Simulation summary

Compound; Symmetry; Theory; Result; measured
Zr3Ti2Cu3; Immm; r2SCAN; "C11 161 GPa; C12 104 GPa; C13 86.3 GPa; C22 188 GPa; C23 80.7 GPa; C33 179 GPa"; -
1T-titanium disulfide; -; r2SCAN+rVV10; K0 42 GPa; bulk modulus 45.9 GPa (by x-ray diffraction under pressure)
Li7Mn5O12; P-1; r2SCAN+U; net spin moment 0.00 Bohr magnetons per atom; -
Y2PtSe; R-3m; r2SCAN; heat of formation -1.65 eV per atom; -
HfTi2IrAu2Al3; Amm2; r2SCAN; "reflectivity at 450 nm 50 %; reflectivity at 550 nm 52 %; reflectivity at 633 nm 56 %; reflectivity at 650 nm 56 %"; -
NbMoGaC; P63mc; r2SCAN; "imaginary part of the dielectric constant due to interband transitions at 3 eV 20; imaginary part of the dielectric constant due to interband transitions at 5 eV 9.6"; -
Sr4Zn2In; R-3m; r2SCAN; K0 21 GPa; -
BaTi2Nb2O6; P4/mmm; r2SCAN+U; "unscreened Drude plasma energy 1.86 eV; minimum unscreened plasma energy over polarizations 0.80 eV; energy of the lowest-lying plasmon 0.99 eV; transparency window width above the plasmon energy 0.00 eV; total solar absorptance of an opaque surface 60 %; visible light transmission (VLT) through a 10 nm film 36 %"; -
Ba3GaS4Cl; Pnma; r2SCAN+rVV10; "hole eff. mass (c direction) 1.3 m_0; hole effective mass along the b axis 1.6 m_0; hole effective mass along [100] 4.1 m_0"; -
BaSrCdAs2; Cmc21; r2SCAN+rVV10; "average Bader volume of Ba 30.1 Å3; average Bader volume of Sr 19.6 Å3; average Bader volume of Cd 23.4 Å3; average Bader volume of As 38.6 Å3"; -
C15H16N4O; P-1; r2SCAN+rVV10; "number of electrons in occupied 2p states per C atom 2.8; centroid of the occupied C 2p PDOS (E_VBM = 0) -4.76 eV; number of electrons in occupied 1s states per H atom 0.7; centroid of the occupied H 1s PDOS (E_VBM = 0) -5.17 eV; number of electrons in occupied 2p states per O atom 4.7; centroid of the occupied O 2p PDOS (E_VBM = 0) -3.33 eV"; -
LaFe2C2; I4/mmm; r2SCAN; V/N 12.3 Å³/atom; -